DFT results

- La2GeBr2 [P-3m1, trigonal], lattice fixed to that of La2SiBr2: evGW0@r2SCAN computed minimum direct energy gap 0.844 eV
- CuGa4AlTe8 [P-42m, tetragonal], uniaxial [001] strain of -1.5%: r2SCAN computed minimum direct energy gap 0.594 eV
- In3GaP4O16 [C2, monoclinic]: HSEsol computed minimum direct energy gap 4.483 eV
- BaSr2MgAs2O [I4mm, tetragonal]: DD-r2SCANH computed minimum direct energy gap 2.019 eV
- KMgBiI6 [P312, trigonal], (0001) biaxial strain, ε = +1.5%: r2SCANh computed minimum direct energy gap 3.720 eV
- YAlGeO5 [Pbam, orthorhombic], +1.12% shear, axes [100] and [001]: mBEEF computed minimum direct energy gap 4.799 eV
- ZrMo2O8 [P-3m1, trigonal], at 4.5 GPa: r2SCAN0 computed minimum direct energy gap 5.525 eV
- PbGe3Te4 [R3m], at 2 GPa: QSGW computed minimum direct energy gap 0.868 eV, median photon energy of the optical transitions 2.262 eV
- ZnP2 [Pna21, orthorhombic], at 5 GPa: HSE06 computed minimum direct energy gap 2.618 eV [lab value: ZnP2 (P41212) at ambient pressure: smallest direct gap 2.46 eV (optical spectra)]
- Ac2HfN2O2 [I4/mmm, tetragonal]: PBEsol computed minimum direct energy gap 1.050 eV
- MgCdTe2 [P-4m2, tetragonal]: DD-r2SCANH computed minimum direct energy gap 2.669 eV
- BiSbSe2Te [P3m1, trigonal], lattice fixed to that of InSbSe2Te: r2SCAN+D3(BJ) computed minimum direct energy gap 0.563 eV [lab value: unstrained BiSbSe2Te (alloy, R-3m): band gap 0.26 eV (5 K, onset of infrared transmittance)]
- W3S2Se2Te2 [P3m1], at 0.5 GPa: evGW@r2SCAN (remark: doubtful: the step to a band edge, which was taken from another method's bands, may not hold here) computed minimum direct energy gap 2.161 eV
- K2SrZn2S4 [C2/m]: GW (G₀W₀@PBE) computed minimum direct energy gap 3.684 eV
- orthorhombic CsPbBr3 [Pnma, orthorhombic], uniaxial [010] strain of -1.6%: WC computed minimum direct energy gap 2.882 eV
- Na6H4ClF [C2/m, monoclinic]: r2SCAN computed minimum direct energy gap 4.451 eV
- PbSi4C5 [Cm, monoclinic]: r2SCAN computed minimum direct energy gap 1.398 eV
- RbKBa2Sb2 [P-6m2, hexagonal], lattice fixed to that of CsKBa2Sb2: MN12-SX computed minimum direct energy gap 0.846 eV
- SiO2 [P212121], +1% biaxial strain in the (010) plane: BEEF-vdW computed minimum direct energy gap 5.616 eV [lab value: unstrained SiO2 (P42/mnm): optical gap 8.75 eV (single crystal, 290 K, optical absorption threshold)]
- Cu2HgSnS2Se2 [P1, triclinic], at 2 GPa: HSE06 computed minimum direct energy gap 0.486 eV
- Ag2SnSe3 [Cmc21], -4.5% biaxial strain in the (001) plane, other dimensions held: HSE06 computed minimum direct energy gap 0.841 eV
- AlB4N5 [I-4, tetragonal]: DD-r2SCANH computed minimum direct energy gap 6.912 eV
- SrTl2MoWO8 [R3m, rhombohedral]: BLYP computed minimum direct energy gap 3.857 eV
- BeCd2Te2Se [Cm], on the lattice of BeZn2Te2Se: HSE06 computed minimum direct energy gap 1.773 eV